{"formula": "AsLiSe₂", "sg": "P4/mmm, No. 123", "xc": "DFT (PBEsol)", "shear modulus (Hill average) [GPa]": 35.18, "Young's modulus (Hill average) [GPa]": 89.77, "Poisson's ratio (Hill average)": 0.276, "longitudinal speed of sound in a polycrystal [km/s]": 4.682, "transverse speed of sound in a polycrystal [km/s]": 2.605, "elastic Debye temperature [K]": 322.5}
{"formula": "cadmium fluoride (CdF₂)", "sg": "P4₂/mnm, No. 136", "case": "ε_biax = +2.4% in the (001) plane, all other strains zero", "xc": "PBE0@PBE", "computed smallest direct gap [eV]": 5.702, "experimental value": "unstrained CdF2 (Fm-3m): smallest direct gap 8.4 eV"}
{"formula": "Ti7CN6", "sg": "R-3m", "case": "-3.6% uniaxial strain along [1-100], other dimensions held", "xc": "r2SCAN meta-GGA", "mean distance to the nearest neighbour [Å]": 2.068, "shortest distance from C to its first shell of neighbours [Å]": 2.075, "longest distance from C to its first shell of neighbours [Å]": 2.107}
{"formula": "L12 Pt3Ga", "sg": "Pm-3m", "xc": "DFT (PBE)", "remark": "doubtful", "mean Fermi velocity [10⁵ m/s]": 3.394}